First-principles data

Q: What does WC give for LiCoSc2 [Fm-3m]?
A: The bulk modulus is 81 GPa.

Q: What does WC give for wurtzite BP [P63mc]?
A: The bulk modulus is 170 GPa.
Experimentally, BP (zinc blende, F-43m) has a bulk modulus of 173 GPa (elastic measurements).

Q: What does MACE-MPA-0 (machine-learned potential) give for TiBi2AlO6 [R3]?
A: The bulk modulus is 114 GPa.

Task: estimate the rev-vdW-DF2 result for monoclinic InSe [C2/m].
Answer: bulk modulus 25 GPa
When it is measured, the bulk modulus is 44 GPa (equation-of-state fit).

Task: estimate the PET-OMAD-S (machine-learned potential) result for cubic AlSb.
Answer: bulk modulus 47 GPa
In the lab, AlSb (F-43m) shows a bulk modulus of 58.2 GPa.

Task: estimate the EAM (force field) result for Fe6PtPd5 [P4/mmm].
Answer: bulk modulus 180 GPa

Q: What does SevenNet-0 (machine-learned potential) give for Co3Cu4Ga [P3m1]?
A: The bulk modulus is 140 GPa.

Task: estimate the SevenNet-0 (machine-learned potential) result for Li2VNbO6 [Amm2].
Answer: bulk modulus 61 GPa

Q: What does MACE-MPA-0 (machine-learned potential) give for CrMoCN [Cm]?
A: The bulk modulus is 232 GPa.

Task: estimate the Stillinger-Weber (force field) result for CdHg4ZnTe6 [Cm].
Answer: bulk modulus 44 GPa

Q: What does MACE-MPA-0 (machine-learned potential) give for PbNbO3 [Pm-3m]?
A: The bulk modulus is 176 GPa.

Q: What does PBE give for Ni [Fm-3m]?
A: The bulk modulus is 196 GPa.
When it is measured, the bulk modulus is 177.3 GPa (293 K, unmagnetised, soft).

Task: estimate the PBEsol result for fcc Sr (remark: doubtful: differences from other cells or methods may come from unequal k-meshes, smearings or other settings).
Answer: bulk modulus 13 GPa
Experiment gives it a bulk modulus of 12.1 GPa (isothermal, piston-cylinder compression).

Task: estimate the PBEsol result for CaCdBiF [P4/nmm].
Answer: bulk modulus 47 GPa

Q: What does LDA give for CdBe3SSe3 [R3m]?
A: The bulk modulus is 79 GPa.

Q: What does LDA give for Sn2CO6 [C2]?
A: The bulk modulus is 53 GPa.